Calculated properties

compound	space group	case	observed	method	remark	result
RhScZn4(110) surface	F-43m, #216	outermost layer ScRhZn2, subsurface 2 Zn, from the bulk band edges	-	HSE06	-	ionization potential (IP) 3.66 eV
ordered Mg0.25Cd0.25Zn0.5Se	I-42m, #121	vacant zinc site (Va(Zn))	-	r2SCAN+rVV10 with HSE06 band edges	further charges may be stable	photoluminescence linewidth at 300 K for recombination of a conduction-band electron with the defect in charge state -1 0.39 eV
cubic zirconium tungstate	P2_13, #198	-	volume 17.44 Å³/atom (diffraction)	r2SCAN	-	V/N 17.8 Å³ per atom
O12Sc2Se4Sr	P-1, #2	strontium self-interstitial (Sr(i)), in the growth environment that most promotes this defect	-	r2SCAN with HSE06 band edges	further charges may be stable	E_form at the VBM (q = +2) -1.93 eV; E_form at the VBM (q = +1) 1.69 eV; E_form at the VBM (q = 0) 4.53 eV
AsPSiZn	Cc, #9	carbon incorporated on the phosphorus sublattice (C(P)), in the growth environment that most promotes this defect	-	r2SCAN with HSE06 band edges	-	E_form at the VBM (q = 0) 2.40 eV; E_form at the VBM (q = -1) 2.43 eV
chalcopyrite copper aluminum sulfide(110) surface	I-42d, #122	outermost layer CuAlS2, subsurface CuAlS2	-	r2SCAN	-	Δz of surface Cu (positive away from the slab center) -0.52 Å; Δz of surface Al (positive away from the slab center) -0.56 Å
Sr2Pt3ZnGe4	P-4m2	(001) surface, ending in Sr over Pt	-	r2SCAN	-	workfunction 2.24 eV
C2H4LiO5P	P21/c	(021) surface, ending in half a plane of H over LiO, from the bulk band edges	-	HSE06	-	ionization potential (IP) 8.10 eV
Nb0.267Ta0.733N	P-6m2, #187	random alloy	-	r2SCAN	-	formation energy from the elements -1.34 eV atom⁻¹
AgCuSnTe4Zn	I-4, #82	vacant tellurium site (Va(Te)), in the growth environment that most promotes this defect	-	r2SCAN+rVV10 with HSE06 band edges	further charges may be stable	E_form at the VBM (q = 0) 1.76 eV
CuF5Ni(01-1) surface	P-1, #2	outermost layer F, subsurface F and CuNiF	-	r2SCAN	-	μ_loc (topmost Ni atoms) 1.73 Bohr magnetons; μ_loc (topmost Cu atoms) 0.05 Bohr magnetons
Al2As4Sr3	C2/c, #15	vacant arsenic site (Va(As)), 8f site, fractional coordinates 0.16, 0.08, 0.57	-	r2SCAN+rVV10 with HSE06 band edges	further charges may be stable	number of unpaired spins in charge state +2 1; number of unpaired spins in charge state +1 0.00; number of unpaired spins in charge state 0 1; number of unpaired spins in charge state -1 0.00